Computed values

| compound | space group | case | functional | remark | result | experiment |
|---|---|---|---|---|---|---|
| Pb2SnTiO6 | P4mm | -4.5% biaxial strain in (001), no Poisson relaxation | PET-OMat-S (machine-learned potential) | - | energy relative to the unstrained cell 61.54 meV/atom; mean in-plane stress, positive in tension -17.78 GPa | - |
| ordered CdSe0.5Te0.5 | - | sheet | rev-vdW-DF2 | - | work function 5.11 eV | - |
| NbMoN2 | P-3m1 | -1% uniaxial strain along [0001] | DFT (PBEsol) | - | volume 10.1 Å³/atom | - |
| GePbCSn | P3m1 | - | DFT (PBEsol) | - | energy of formation 0.75 eV/atom | - |
| Hf4C3Si | P6_3/mmc | - | PBE+rVV10L | - | computed band gap 0.00 eV | - |
| titanium dioxide(B) | - | +2.4% biaxial strain in (010), no Poisson relaxation | optB88-vdW | doubtful | hole mass (harmonic mean over directions) 4.227 m_e | unstrained TiO2 (anatase, I41/amd): hole mass 0.8 m_e (298 K) |
| Mo4Se4TeS3 | Cm | +3% uniaxial strain along [100] | PBE+D3(BJ) | - | volume 19.9 Å³/atom | - |
| AgAl | P-6m2 | (0001)-plane biaxial strain: +2.4% | DFT (PBE) | - | density of states within about 0.2 eV of the Fermi level 0.271 states/eV per atom; mean Fermi velocity 9.719 10⁵ m/s; energy relative to the unstrained cell 8.506 meV/atom; mean in-plane stress, positive in tension 3.102 GPa | - |
| Si6CGe5 | P3m1 | - | DFT-LDA | - | computed band gap 0.00 eV | - |
| MgAl2O4 | Cmcm | - | HSE06@PBE | - | computed smallest direct gap 7.098 eV | - |
| LiBeAs | P6_3/mmc | - | DFT (PBEsol) | - | energy of formation -0.41 eV/atom | - |
| Ta6TiSiC4 | P-6m2 | - | MACE-MPA-0 (machine-learned potential) | - | volume 13.2 Å³/atom | - |
| CaMn2Sb2 | P-3m1 | - | PET-OMat-S (machine-learned potential) | - | volume 26.7 Å³/atom | - |
| Bi2Te2S | R-3m | (0001)-plane biaxial strain: +3.6% | PBE+D3(BJ) | - | strain normal to the (0001) plane -4.240 % | - |
| H2ZnO2 | - | sheet, ε_biax = +1% in plane | DFT (PBE) | - | ionization energy 3.88 eV | - |
| cubic LAO | - | (001)-plane biaxial strain: +0.8% | CHGNet 0.3.0 (machine-learned potential) | - | lowest optical phonon at the zone centre (negative if imaginary) 69.85 cm⁻¹ | - |
| Ti2HfCN2 | Imm2 | +1% uniaxial strain along [100], other dimensions held | DFT (PBEsol) | - | density of states within about 0.2 eV of the Fermi level 0.364 states/eV per atom; energy relative to the unstrained cell 1.574 meV/atom; uniaxial stress, positive in tension 5.007 GPa | - |
| B1 barium selenide | - | - | r2SCAN meta-GGA | - | volume 37.0 Å³/atom | volume 35.94 Å³/atom (diffraction) |
| AuScHg2 | Fm-3m | - | DFT (PBE) | - | density 13.08 g/cm³; mean distance to the nearest neighbour 2.982 Å; lattice constant a 6.887 Å; mean distance from the Hg site to its 8 nearest neighbours 2.982 Å | - |
| ordered In0.5Ga0.5N | Cm | -3% [001] uniaxial strain | GFN1-xTB (tight binding) | - | energy relative to the unstrained cell 4.527 meV/atom; uniaxial stress, positive in tension -3.087 GPa | - |
| WZ indium phosphide | - | - | r2SCAN+D4 | - | volume 25.5 Å³/atom | InP (F-43m): volume 25.41 Å³/atom (diffraction) |
| NbZr3O8 | P-4m2 | -3% biaxial strain in the (001) plane | PET-OMAD-S (machine-learned potential) | - | volume 10.4 Å³/atom | - |
| ordered Sn0.5Ge0.25Si0.25O2 | I-4 | - | revTPSS | - | computed smallest direct gap 1.811 eV | - |
| NbV | Pm-3m | on the lattice of NbW | WC | - | density of states within about 0.2 eV of the Fermi level 1.917 states/eV per atom; mean Fermi velocity 3.930 10⁵ m/s; largest spin moment on one atom 0.000 μB | - |